Relaxed structures from a DFT study of Ge (Fd-3m) with O on 3.12% of the Ge sites (1.4×10²¹ cm⁻³); periodic array of neutral dopants, at the undoped r2SCAN lattice

They can include metastable forms, forms that only their symmetry keeps from distorting, and reference structures, such as a clean host or a free molecule. Many lattices were held, and may come from another functional.

A doped cell (Ge31O), relaxed in r2SCAN on the undoped crystal's lattice:
{"group": "Fmm2", "cell": {"a": 16.056, "b": 16.056, "c": 11.353}, "sites": [["Ge", "4a", 0, 0, 0.4995], ["Ge", "8b", 0.25, 0.25, 0.4988], ["Ge", "8c", 0, 0.0998, 0.1316], ["Ge", "8c", 0, 0.1331, 0.6173], ["Ge", "8c", 0, 0.2326, 0.0028], ["Ge", "8d", 0.1087, 0, 0.8583], ["Ge", "8d", 0.1337, 0, 0.3825], ["Ge", "8d", 0.2343, 0, 0.0011], ["Ge", "16e", 0.1233, 0.124, 0.2562], ["Ge", "16e", 0.1235, 0.2473, 0.8759], ["Ge", "16e", 0.1248, 0.1276, 0.7415], ["Ge", "16e", 0.2455, 0.1253, 0.1257], ["O", "4a", 0, 0, 0.9126]]}

A doped cell (Ge31O), relaxed in r2SCAN on the undoped crystal's lattice:
{"group": "R3m", "cell": {"a": 16.056, "c": 9.832}, "sites": [["Ge", "3a", 0, 0, 0.9789], ["Ge", "9b", 0.0011, 0.5005, 0.7492], ["Ge", "9b", 0.0015, 0.5008, 0.0004], ["Ge", "9b", 0.0737, 0.1473, 0.6641], ["Ge", "9b", 0.082, 0.164, 0.4148], ["Ge", "9b", 0.1626, 0.0813, 0.0816], ["Ge", "9b", 0.1675, 0.0837, 0.3312], ["Ge", "18c", 0.0853, 0.4145, 0.6674], ["Ge", "18c", 0.09, 0.4215, 0.417], ["O", "3a", 0, 0, 0.669]]}

A doped cell (Ge31O), relaxed in r2SCAN on the undoped crystal's lattice:
{"group": "I-43m", "cell": {"a": 11.353}, "sites": [["Ge", "6b", 0, 0, 0.5], ["Ge", "8c", 0.1134, 0.1134, 0.8866], ["Ge", "24g", 0.0007, 0.2462, 0.2462], ["Ge", "24g", 0.1252, 0.373, 0.627], ["O", "2a", 0, 0, 0]]}
